Task: estimate the DFT-LDA result for LiZnP (F-43m) (-1% uniaxial strain along [001]).
Answer: mean atomic volume 15 Å³/atom
Measurements on unstrained LiZnP (F-43m) find a volume of 16.08 Å³/atom (diffraction).

Q: What does CHGNet 0.3.0 (machine-learned potential) give for cubic In2Au (Fm-3m)?
A: The mean atomic volume is 25 Å³/atom.
As measured, it has a volume of 22.91 Å³/atom (diffraction).

Task: estimate the PBE+D3(BJ) result for CuAu-ordered In0.5Ga0.5P.
Answer: mean atomic volume 23 Å³/atom

Q: What does SCAN give for rutile SnO2 (P42/mnm)?
A: The mean atomic volume is 12 Å³/atom.
Measurements on SnO2 (P42/mnm) find a volume of 11.91 Å³/atom (diffraction).